DFT results

Formula	Symmetry	Case	Theory	Remark	Result	lab value
c-BAs	-	manganese at the boron position, sublattice concentration 1/27	PBEsol+SOC	-	total spin moment per cell 3.998 μ_B; largest local magnetic moment (spin contribution) 3.300 μ_B; largest orbital moment magnitude on any atom 0.024 μ_B	-
Au2 Ni1 Zn2	C2/m	(001) surface plane, film thickness 5.3 Å	SevenNet-l3i5 (machine-learned potential)	-	surface energy σ 0.73 J/m2	-
Zn4SnGeO8	C2/m	neutral Ge-on-Zn antisite (4-fold site), 28-atom cell	DD-RSH-CAM	doubtful	computed largest energy gap near the Fermi level 1.883 eV	-
MnCo2Zn	Fm-3m	-	HSE06	-	net magnetization 1.70 μ_B/atom	-
Ag1 Ga2 La8	C2/m	(010) surface plane, film thickness 7.7 Å	vdW-DF2	doubtful: it includes the strain energy of another functional's geometry	surface energy σ 0.75 J/m2	-
TeO3	R-3c	Zr substituting for Te, 1 in 8	HISS	-	computed largest energy gap near the Fermi level 3.087 eV; computed HOMO-LUMO gap 0.000 eV; total spin moment per cell 2 μ_B; largest local magnetic moment (spin contribution) 0.206 μ_B	undoped TeO3 (R-3c): optical gap = 3.1 eV (at an unstated temperature, by diffuse reflectance)
TaNbFe2B2	Amm2	Ru substituting for Fe (next to 1 B, 4 Fe, 1 Nb and 4 Ta), 1 in 10	PBEsol	-	substitutional energy 0.10 eV	-
C6 Si5 Ti1	R3	indium at the titanium position, sublattice concentration 1/4	r2SCAN	-	computed largest energy gap near the Fermi level 1.647 eV; computed HOMO-LUMO gap 0.199 eV	-
Y2Mg3Ge2	P-1	-	r2SCAN	-	computed E_gap 0.00 eV	-
Sr2IrZn	R3m	neutral Sr interstitial, 28-atom cell, from the pure elements	HSE06	doubtful: it includes the strain energy of another functional's geometry	formation enthalpy 1.90 eV	-
Ti2Cu3Si	P63/mmc	(10-10) surface, 4.2 Å film	HSEsol	-	net magnetization 0.71 μ_B/atom	-
Al4 O7 Sr1	C2/c	antimony at the aluminum position (site 2 of 2), sublattice concentration 1/16	HSE06	-	computed largest energy gap near the Fermi level 4.432 eV; computed HOMO-LUMO gap 4.432 eV	Al4 O7 Sr1 (C2/c): optical gap = 5.11 eV (powder, doped with 15% Dy3+, combustion synthesis, UV absorption)